HgP2 (C2/m) by DFT-HSE06 → calculated bandgap energy 0.00 eV
LaPd2Al3 (Cmcm) by DFT-r2SCAN → calculated bandgap energy 0.00 eV; vs experimental value: LaPd2Al3 (P6/mmm): band gap 0 eV (a metal, no gap)